DFT results

## Sn4S5Se3 (Pm)
optB88-vdW results
volume: 25 Å³/atom

## ordered In₀.₅Al₁.₅O₃ (R3), (0001) plane strained biaxially by -2%
HSE06@PBE results
computed band gap: 5.7 eV

## ordered Sn₁.₅Ge₀.₅SiN₄ (Pm)
PBE results
computed band gap: 1.0 eV

## ordered Ba₀.₅Ca₀.₅SnO₃ (P4/mmm)
SevenNet-l3i5 (machine-learned potential) results
volume: 14 Å³/atom

## vacancy-ordered double perovskite Cs₂TeCl₆
PBEsol results
density: 3.551 g/cm³
mean distance to the nearest neighbour: 2.805 Å
lattice constant a: 10.43 Å
mean distance from the Cs site to its 12 nearest neighbours: 3.687 Å
measured: density 3.51 g/cm³ (cubic), a = 10.467 Å (single crystal, 293 K, single-crystal X-ray diffraction)

## ordered Ga₀.₅In₀.₅Sb (P3m1)
B3PW91 results
remark: doubtful: the run may have ended in a false, metastable or unconverged electronic or spin state
computed band gap: 0.5 eV
measured: Ga0.5In0.5Sb (alloy, F-43m): band gap 0.34 eV

## ZrTiS2Se2, sheet, +0.5% uniaxial strain in its plane, at right angles to a shortest lattice vector
PBEsol results
transverse strain in the plane: -0.096 %

## In₂Cu₂CoNi (P6̄m2), lattice fixed to that of NiAgCu₂In₂
PBE results
density of states within about 0.2 eV of the Fermi level: 0.796 states/eV per atom
spin polarisation near the Fermi level: -38.71 %
largest spin moment on one atom: 0.991 μB